First-principles data

ScNbO$_4$ (P2$_1$/c) was studied in r²SCAN, where its lattice constant a equals 5.703 Å, its lattice constant b equals 4.782 Å, its lattice constant c equals 5.690 Å, its density equals 4.698 g/cm³, its mean distance to the nearest neighbour equals 1.989 Å and its β of the conventional cell equals 113.1 °.
Experiment gives RhSn2 (CoGe2 type) a density of 9.39 g/cm³ (low-temperature form). RhSn2 (Fm-3m) was studied in r²SCAN, where its lattice constant a equals 6.346 Å, its density equals 8.844 g/cm³ and its mean distance to the nearest neighbour equals 2.748 Å.
Mg$_2$Zn$_3$S$_3$Te$_2$ (R3m) was studied in HSE, where its lattice constant a equals 4.126 Å, its lattice constant c equals 50.14 Å, its density equals 4.016 g/cm³, its mean distance to the nearest neighbour equals 2.446 Å, its shortest distance from Mg to its first shell of neighbours equals 2.470 Å and its longest distance from Mg to its first shell of neighbours equals 2.478 Å.
In experiments on Cu2ZnSnSe4 (I-4), a = 5.69 Å (polycrystal, X-ray diffraction) and the density is 5.689 g/cm³ (tetragonal). kesterite Cu2ZnSnSe4 (I-4) was studied in r²SCAN, where its lattice constant a equals 5.699 Å, its lattice constant c equals 11.38 Å, its density equals 5.634 g/cm³, its mean distance to the nearest neighbour equals 2.440 Å, its shortest distance from Cu to its first shell of neighbours equals 2.411 Å and its longest distance from Cu to its first shell of neighbours equals 2.416 Å.